formula; space group; case; method; remark; result; experimental value
Cs2LiSbCl6; Fm-3m; -; GGA-PBEsol; -; bulk modulus 23 GPa; -
ZrTiN2; C2/m; -; GGA-PBEsol; -; density of states within about 0.2 eV of the Fermi level 0.396 states/eV per atom; -
BaV4O6; P4/mmm; on the lattice of BaNb4O6; GGA-PBEsol; -; net magnetic moment 0.14 μB/atom; -
NbWPtCu; Pmm2; pressurized to 8 GPa; r²SCAN; -; "density of states within about 0.2 eV of the Fermi level 0.628 states/eV per atom; mean Fermi velocity 4.210 10⁵ m/s"; -
ZrHgS2; R-3m; -; r²SCAN; -; formation energy -1.33 eV/atom; -
CaMn2Sb2; P-3m1; (0001) in-plane biaxial strain of +3%; PET-OMat-S (machine-learned potential); "not the ground state; doubtful: it relaxed to a cell whose proportions differ from the given one's by over 8%"; volume 27.6 Å³/atom; -
Mg2RuH6; Fm-3m; ε = +2% along [111], all other strain components zero; r²SCAN; doubtful: two programs disagree under PBEsol; hole mass (harmonic mean over directions) 7.253 m_e; -
FeCo4Ga3; R-3m; -2% biaxial strain in the (0001) plane; MACE-MPA-0 (machine-learned potential); -; volume 11.6 Å³/atom; -
NbIr2Co; Ama2; -; GGA-PBEsol; -; formation energy -0.47 eV/atom; -
Mn5Co6Ge; Immm; ε = +2% along [001], all other strain components zero; GGA-PBEsol; -; net magnetic moment 1.75 μB/atom; -
CaMg6Lu; P-6m2; -; GGA-PBEsol; -; volume 24.8 Å³/atom; -
Nb2CoNiSi4; Pm; -; r²SCAN; -; mean distance from the Nb site to its 16 nearest neighbours 2.929 Å; -
Mg2PtPd3; Cmmm; -; DFT-LDA; doubtful: it includes the strain energy of another functional's geometry; formation energy -0.58 eV/atom; -
silver gallium sulfide; P3m1; -; HSE; -; volume 19.0 Å³/atom; AgGaS2 (I-42d): volume 21.30 Å³/atom (diffraction)
LuPt5As; P4/mmm; -; WC; -; calculated band gap 0.00 eV; -
Co7Ni5; Pmm2; ε = +3% along [001], all other strain components zero; HISS; -; "density of states within about 0.4 eV of the Fermi level 0.260 states/eV per atom; spin polarisation near the Fermi level -18.43 %; largest spin moment on one atom 2.312 μB"; -
Ta3Mo5; Imm2; -; r2SCAN+SOC; -; density of states within about 0.2 eV of the Fermi level 0.481 states/eV per atom; -
CmS2; P21/m; uniaxial strain ∥ [001]: +1.6%; GGA-PBEsol; -; "highest zone-centre vibration of the computed cell 304.5 cm⁻¹; largest spin moment on one atom 6.547 μB; energy relative to the unstrained cell 2.050 meV/atom; uniaxial stress, positive in tension 2.154 GPa"; -
AuGaSeTe; R3m; on the lattice of TlGaSeTe; rVV10; -; density of states within about 0.2 eV of the Fermi level 0.606 states/eV per atom; -
Ti2NbCo3; Amm2; -; optPBE-vdW; -; net magnetic moment 0.44 μB/atom; -
ScNbMnFe; P4/nmm; -; TM; -; calculated band gap 0.00 eV; -
Fe9Al3O2; P-3m1; -; HSE; -; calculated band gap 0.00 eV; -
Na2BePbP2; P3m1; -; N12; without LO-TO splitting; highest zone-center phonon frequency 590 cm-1; -
CdPb7Te8; R3m; at the lattice parameters of CdHg7Te8; GGA-PBEsol; -; density of states within about 0.4 eV of the Fermi level 0.308 states/eV per atom; -
HfTaNbWC4; Cm; uniaxial strain ∥ [001]: -1%; r²SCAN; -; "lattice constant a 10.52 Å; lattice constant b 3.171 Å; lattice constant c 5.431 Å; density 12.72 g/cm³; mean distance to the nearest neighbour 2.204 Å; shortest distance from Ta to its first shell of neighbours 2.201 Å"; -
HfTa2Fe3; P4/mmm; -; MACE-MPA-0 (machine-learned potential); -; lowest optical phonon at the zone centre (negative if imaginary) 69.88 cm⁻¹; -
Sr8SnPbO12; R-3; uniaxial strain ∥ [11-20]: +2%; DD-r2SCANH; -; "calculated smallest direct gap 4.834 eV; median energy of the optical transitions 11.00 eV"; -
manganese telluride; P63/mmc; -; GGA-PBEsol; doubtful; density of states within about 0.2 eV of the Fermi level 0.365 states/eV per atom; -
bismuth niobate; Cmc21; -; r2SCAN+rVV10; doubtful: it includes the strain energy of another functional's geometry; formation energy -2.38 eV/atom; -
Co3PtCu; R3m; pressurized to 2.5 GPa; EAM (force field); -; volume 11.9 Å³/atom; -
Zr4P3O; Cmmm; sheared by +2.4% between the [001] and [010] axes; DFT-LDA; -; "density of states within about 0.2 eV of the Fermi level 0.499 states/eV per atom; energy relative to the unstrained cell 1.505 meV/atom; shear stress 1.269 GPa"; -
RhNi3Cu4; I4/mmm; -; r²SCAN; doubtful; bulk modulus 193 GPa; -